| Crystal | Symmetry | Case | Theory | Remark | Result | measured |
|---|---|---|---|---|---|---|
| schreibersite (triiron phosphide) | - | - | rev-vdW-DF2 | - | lattice constant a 8.984 Å; lattice constant c 4.350 Å | a = 9.11, c = 4.463 Å (tetragonal schreibersite-type, single crystal, 300 K, X-ray diffraction) |
| Ba3Dy2P4S16 | Pbcn, no. 60 | on the r2SCAN structure | G0W0 from HSE06 | 4f levels left out | theoretical band gap 4.35 eV | - |